Within r2SCAN, orthorhombic Ba4AsBr5(100) (space group Immm, No. 71) (thickness t = 4.9 Å) is found to have a calculated smallest direct gap of 2.115 eV.
Within r2SCAN+rVV10, the (110) surface of AgSbTe2 (space group Fd-3m) (15.0 Å film) (remark: doubtful: it includes the strain energy of another functional's geometry) is found to have a surface energy of 0.43 J/m2.
Within HSE06+D3(BJ), USb2O6 (space group C2/m) is found to have a calculated band gap of 2.62 eV.
Within PBEsol, a substitutional indium impurity at the aluminum site (site 3 of 3) in Sc<sub>2</sub>GaAl<sub>3</sub>N<sub>6</sub> (space group P4mm, #99) (1-in-12 replacement) is found to have a calculated widest gap near the Fermi level of 0.687 eV and a calculated gap between filled and empty levels of 0.687 eV.
Within r2SCAN, a neutral magnesium monovacancy (site 2 of 2) in Mg<sub>3</sub>Cd<sub>3</sub>Zn<sub>2</sub>Se<sub>8</sub> (space group P-4, #81) (32-atom host supercell, chemical potentials taken from the elemental phases) is found to have a formation energy of 5.28 eV.
Fe<sub>3</sub>Pt<sub>6</sub>Mn<sub>2</sub>Ni (space group C2/m, #12) was studied in PBEsol+DMFT (remark: not the ground state), where its largest lasting moment of a d shell in the paramagnet equals 3.873 μB and its largest instantaneous moment of a d shell equals 3.989 μB.
Within HSE06, a neutral tellurium-on-germanium antisite defect in La<sub>4</sub>GePTe<sub>2</sub> (space group P2/m, #10) (32-atom host supercell, chemical potentials taken from the elemental phases) (remark: doubtful: it includes the strain energy of another functional's geometry) is found to have a formation energy of -1.42 eV.
BaAg2Zn2 (space group I4/mmm) was studied in PET-MAD-S 1.6 (machine-learned potential), where its elastic constant C44 equals 21.32 GPa, its Poisson's ratio (Hill average) equals 0.332, its longitudinal speed of sound in a polycrystal equals 3.102 km/s, its transverse speed of sound in a polycrystal equals 1.556 km/s and its elastic Debye temperature equals 182.7 K.
Pt<sub>2</sub>NiCu<sub>9</sub> (space group P-3m1, #164) was studied in EAM (force field), where its shear modulus (Hill average) equals 57.99 GPa, its Young's modulus (Hill average) equals 154.7 GPa, its elastic constant C11 equals 256.2 GPa, its elastic constant C12 equals 116.6 GPa, its elastic constant C13 equals 95.39 GPa and its elastic constant C33 equals 272.3 GPa.
The (100) surface of RbMgBi (space group P4/nmm) (9.9 Å film) was studied in r2SCAN, where its electron affinity equals 2.48 eV.
a (100)-oriented MgCe<sub>2</sub>Ni<sub>2</sub> surface (space group P4/mbm, #127) (11.2 Å thick film) was studied in PBEsol, where its magnetic moment equals 0.16 μB/atom.
Within r2SCAN+SOC, Ca<sub>2</sub>Ag (space group I4/mmm, #139) is found to have a density of states within about 0.2 eV of the Fermi level of 0.843 states/eV per atom and a mean Fermi velocity of 4.485 10⁵ m/s.
A neutral F vacancy (4-fold site) in Fr3LuF6 (space group I4/m) (30-atom cell, from the pure elements) was studied in r2SCAN, where its formation energy equals 6.50 eV.
Within HSE06, Mg<sub>5</sub>In<sub>2</sub>Sn<sub>2</sub> (space group C2/m, #12) (remark: doubtful: it includes the strain energy of another functional's geometry) is found to have a formation energy of -0.09 eV/atom.
The (110) surface of BaZnOS (barium zinc oxysulfide) (space group Pca2<sub>1</sub>, #29) (10.2 Å thick film) was studied in r2SCAN+D4+SOC, where its electron affinity equals 1.90 eV.
Within HSE06, the (100) surface of SrRh2Ga2 (space group P4/nmm) (8.7 Å film) (remark: doubtful) is found to have a density of states within about 0.2 eV of the Fermi level of 0.293 states/eV per atom.
Within PBEsol+DMFT, MnAu<sub>14</sub>Ge (space group Amm2, #38) is found to have a largest lasting moment of a d shell in the paramagnet of 3.859 μB and a largest instantaneous moment of a d shell of 3.950 μB.
A substitutional phosphorus impurity at the carbon site (next to 3 Ta and 3 Ti) in TaTi<sub>2</sub>C<sub>3</sub> (space group P-3m1, #164) (1-in-12 replacement) was studied in PBEsol, where its substitution energy equals 1.48 eV.
A substitutional phosphorus impurity at the nitrogen site in Zr<sub>2</sub>TiMo<sub>3</sub>N<sub>6</sub> (space group P312, #149) (1-in-18 replacement) was studied in LDA (remark: doubtful: the cells may differ in a second way, such as a distortion that only some of them made, so their differences needn't come from the stated change), where its density of states within about 0.4 eV of the Fermi level equals 0.333 states/eV per atom.
Within HSE06, CuInSn<sub>2</sub> (space group P4/mmm, #123) is found to have a density of states within about 0.2 eV of the Fermi level of 0.372 states/eV per atom.
A substitutional gallium impurity at the aluminum site (site 2 of 2) in Zn<sub>3</sub>Al<sub>2</sub>Sn<sub>3</sub>N<sub>8</sub> (space group P-4, #81) (1-in-4 replacement) was studied in PBEsol, where its substitution energy equals 1.76 eV.
Mg<sub>4</sub>La<sub>2</sub>PdPt (space group Amm2, #38) was studied in HSE06, where its density of states within about 0.4 eV of the Fermi level equals 0.454 states/eV per atom, its shear modulus (Hill average) equals 27.82 GPa, its Young's modulus (Hill average) equals 72.12 GPa, its highest zone-centre vibration of the computed cell equals 248.3 cm⁻¹, its energy of mixing from Mg2LaPd and Mg2LaPt in the Cmcm structure equals 0.646 meV/atom and its Poisson's ratio (Hill average) equals 0.296.
Within TPSS, Cd substituting for Ga in Ga3VO7 (space group R3m) (1 in 9) is found to have a net spin moment of the cell of 1 μB and a largest spin moment on one atom of 0.205 μB.
Within r2SCAN, Pb substituting for Al in Sr2AlNbO6 (space group Fm-3m) (1 in 4) is found to have a calculated widest gap near the Fermi level of 1.993 eV and a calculated gap between filled and empty levels of 0.000 eV.
Within LDA, Hf5Pd (space group P2/m) is found to have a calculated band gap of 0.00 eV.
Rb2KCu3AsP (space group R3m) was studied in HSE06, where its elastic Debye temperature equals 156.8 K.
Within LDA, Ca<sub>4</sub>GaP (space group P4/mmm, #123) is found to have a bulk modulus of 38 GPa.
Within PBEsol, Y<sub>2</sub>Te<sub>3</sub> (yttrium(III) telluride) (space group Fddd, #70) is found to have a formation energy of -1.43 eV/atom.
In3GaSe2S2 (space group Cm) was studied in HISS, where its calculated widest gap near the Fermi level equals 2.396 eV and its calculated gap between filled and empty levels equals 2.396 eV.
The (100) surface of K2SbBr5 (space group C2) (11.8 Å film) was studied in HSE06, where its electron affinity equals 3.52 eV.
Within TASK, a sheet of ZrVS2Se2 (space group P2/m) (2 layers) is found to have a work function of 6.00 eV.
When undoped NiMoO4 (P2/c) is measured, the band gap is 1.7 eV (polycrystal, 295 K, optical reflectance edge). Be substituting for Ni in wolframite-type NiMoO4 (space group P2/c) (1 in 4) was studied in M06-SX (remark: not the ground state), where its calculated widest gap near the Fermi level equals 3.885 eV, its calculated gap between filled and empty levels equals 3.885 eV, its net spin moment of the cell equals 6 μB and its largest spin moment on one atom equals 1.763 μB.